DFT results

| formula | space group | case | method | remark | result | expt. |
|---|---|---|---|---|---|---|
| In7P5As2 | C2 | C2 order with 52% unlike pairs | GGA-PBEsol | - | energy per atom referenced to the C2-ordered phase with 48% unlike pairs -0.379 meV/atom | - |
| ordered Cd0.5Zn0.5Sn0.5Ge0.5O3 | No. 146 | +3.6% shear strain between [0001] and [1-100] | GGA-PBE | - | electron effective mass m* 0.19 m_0 | - |
| Ba2CaTeO6 | No. 225 | at 3 GPa | r²SCAN+SOC | doubtful | direction-averaged hole mass mh (harmonic mean) 1.571 m_0 | - |
| ordered Cd0.6Zn0.4S0.6Se0.4 | No. 8 | +2.25% uniaxial strain along [001] | Stillinger-Weber (force field) | - | elastic strain energy 3.724 meV/atom; uniaxial tensile stress (negative in compression) 2.212 GPa | - |
| MoS2 | - | 2D sheet, +0.5% uniaxial strain in its plane, at right angles to a shortest lattice vector | non-SCC DFTB+LJ (tight binding) | - | elastic strain energy 0.337 meV/atom; σ2D (uniaxial, tensile positive) 0.709 N/m | - |
| LiAuClI | No. 25 | - | r²SCAN+D4 | - | electron effective mass m* 0.30 m_0 | - |
| ordered Sc0.75Ga0.25N | No. 123 | - | SevenNet-0 (machine-learned potential) | - | bulk modulus K 226 GPa | - |
| RuCoPdSi6 | No. 107 | - | MACE-MPA-0 (machine-learned potential) | - | formation energy -0.33 eV atom⁻¹ | - |
| ordered Sn0.5Si0.5O2 | No. 150 | - | DFT-LDA | - | volume per atom 19.2 Å³/atom | - |
| scheelite-type AgTcO4 | No. 88 | - | r²SCAN+SOC | - | direction-averaged hole mass mh (harmonic mean) 2.389 m_0 | - |
| 8H-ZnS | - | - | PBE+D3 | - | electron effective mass m* 0.18 m_0 | ZnS (phase not stated): electron mass = 0.28 m_e (300 K) |
| AuInSe2 | No. 140 | - | RPBE | - | volume per atom 25.2 Å³/atom | - |
| LaBiGa2O6 | No. 123 | at 12 GPa | PET-OMat-S (machine-learned potential) | - | volume per atom 11.2 Å³/atom | - |
| ordered Si0.5Ge0.5 | No. 25 | +0.8% biaxial strain in the (001) plane | GFN1-xTB (tight binding) | - | volume per atom 23.3 Å³/atom | - |
| PtSSe | - | 2D sheet | r²SCAN | doubtful | E_vac − E_CBM 4.88 eV | - |
| Pt3S2Se4 | No. 8 | +2% uniaxial strain along [001] | GFN1-xTB (tight binding) | doubtful: it relaxed to a cell whose proportions differ from the given one's by over 8% | theoretical electronic band gap 0.00 eV | - |
| Eu3Pd3Bi4 | No. 220 | - | PBE+U | - | formation energy -0.63 eV atom⁻¹ | - |
| Cd3In2GeO8 | No. 8 | - | MACE-MPA-0 (machine-learned potential) | - | bulk modulus K 113 GPa | - |
| Ca3Mn2Zn2As4 | No. 12 | - | GGA-PBE | - | formation energy -0.54 eV atom⁻¹ | - |
| Ga2SbB3N6 | No. 146 | at 3 GPa | r²SCANh | - | theoretical electronic band gap 2.85 eV | - |
| anti-Ruddlesden-Popper Ba4Sb2O | - | -3% uniaxial strain along [110] | MACE-MPA-0 (machine-learned potential) | - | volume per atom 36.6 Å³/atom | unstrained Ba4Sb2O (I4/mmm): volume = 33.55 Å³/atom (diffraction) |
| MnFe2Co4Ni5 | No. 47 | - | GGA-PBE | - | net magnetization 1.36 μB per atom | - |
| ordered VS0.5Se1.5 | No. 156 | - | GGA-PBE | - | electronic DOS in a window of about ±0.2 eV centered on the Fermi energy 0.344 states/eV per atom; spin polarization near the Fermi level -29.75 %; maximum local spin moment 1.199 Bohr magnetons | - |
| rutile TiO2 | No. 136 | -3% biaxial strain in the (100) plane | DFT-LDA | - | volume per atom 9.9 Å³/atom | unstrained TiO2 (P42/mnm): volume = 10.39 Å³/atom (diffraction) |